We ran r²SCAN on HfZrGe2O8 in I-4m2 and found that its average volume per atom is 12 A^3/atom.
As measured, YOF (R-3m) has a volume of 13.10 Å³/atom (diffraction). We ran r²SCAN on cubic YOF in F-43m and found that its average volume per atom is 13 A^3/atom.
In experiments on WCoSr2O6 (P21/c), the volume is 12.39 Å³/atom (diffraction). When WCoSr2O6 in C2/m, monoclinic is calculated with r2SCAN+U, the average volume per atom is 12 A^3/atom.
When NaY(BH4)4 in Cmcm is calculated with r²SCAN, the average volume per atom is 10 A^3/atom.
As measured, CoTe2 (Pnnm) has a volume of 21.60 Å³/atom (diffraction). When orthorhombic CoTe2 is calculated with r²SCAN, the average volume per atom is 22 A^3/atom.
In experiments on Ni3TeO6 (R3), the volume is 10.34 Å³/atom (diffraction). When Ni3TeO6 in R3, rhombohedral is calculated with r2SCAN+U, the average volume per atom is 10 A^3/atom.
When AlGaCu2Te4 in I-4, tetragonal is calculated with r2SCAN+rVV10, the average volume per atom is 27 A^3/atom.
Experimentally, Ag5CsTe3 (P42/mnm) has a volume of 27.51 Å³/atom (diffraction). We ran r2SCAN+rVV10 on Ag5CsTe3 in P42/mnm, tetragonal and found that its average volume per atom is 27 A^3/atom.
When W2AcTmN6 in C2/c, monoclinic is calculated with r²SCAN, the average volume per atom is 16 A^3/atom.
Measurements on ZnBaPF (P4/nmm) find a volume of 20.42 Å³/atom (293 K, diffraction). When ZnBaPF in P4/nmm, tetragonal is calculated with r²SCAN, the average volume per atom is 20 A^3/atom.
When SrGeO3 (P-1) is measured, the volume is 15.06 Å³/atom (diffraction). When SrGeO3 in C2/c, monoclinic is calculated with r²SCAN, the average volume per atom is 15 A^3/atom.
When GaInCu2Te4 in I-4, tetragonal is calculated with r2SCAN+rVV10, the average volume per atom is 28 A^3/atom.
In the lab, FeO (R-3m) shows a volume of 10.05 Å³/atom (10 K, diffraction). We ran r2SCAN+U on FeO in C2/m, monoclinic and found that its average volume per atom is 10 A^3/atom.
We ran r2SCAN+rVV10 on HgCuAgGeSe4 in I-4, tetragonal and found that its average volume per atom is 24 A^3/atom.
When MoSc2O6 in P42/mnm, tetragonal is calculated with r²SCAN, the average volume per atom is 12 A^3/atom.
Measurements on Cu2CdSiS4 (Pmn21) find a volume of 19.24 Å³/atom (diffraction). We ran r²SCAN on Cu2CdSiS4 in I-42m and found that its average volume per atom is 19 A^3/atom.